First-principles data

| compound | symmetry | case | method | result | experimental value |
|---|---|---|---|---|---|
| hexagonal FeSe | P63/mmc | (11-20) surface, 7.7 Å film | LDA | work function 5.28 eV | FeSe (P4/nmm): work function 5.05 eV (on the (001) face, by laser photoemission, on a cleaved crystal) |
| intermetallic MnCo2 | #164 | - | PET-OMat-S (machine-learned potential) | volume 10.2 Å³/atom | - |